## tetragonal TiGaAl [No. 129], at the lattice parameters of HfGaAl
r2SCAN meta-GGA results
room-temperature resistivity: 41.6 μΩ·cm

## cubic LaYAgZn [No. 216]
DFT (PBEsol) results
room-temperature resistivity: 63.6 μΩ·cm

## trigonal BaSrCu$_2$Ga$_2$ [No. 164], at the lattice parameters of BaSrPd$_2$Ga$_2$
DFT (PBEsol) results
room-temperature resistivity: 39.5 μΩ·cm

## HfCuSn [F-43m], on the lattice of HfIrSn
DFT (PBEsol) results
room-temperature resistivity: 30.2 μΩ·cm

## orthorhombic RhPtZnGa [No. 47]
DFT (PBEsol) results
room-temperature resistivity: 8.1 μΩ·cm

## TiTa2W3 [P-3m1]
DFT (PBEsol) results
room-temperature resistivity: 15.9 μΩ·cm

## tetragonal KNi$_2$Se$_2$ [No. 139]
DFT (PBEsol) results
remark: doubtful
room-temperature resistivity: 107.5 μΩ·cm
experiment: resistivity = 350 μΩ cm (polycrystal, 295 K)

## YPdAg4 [F-43m], on the lattice of CaPdAg4
DFT (PBEsol) results
room-temperature resistivity: 29.0 μΩ·cm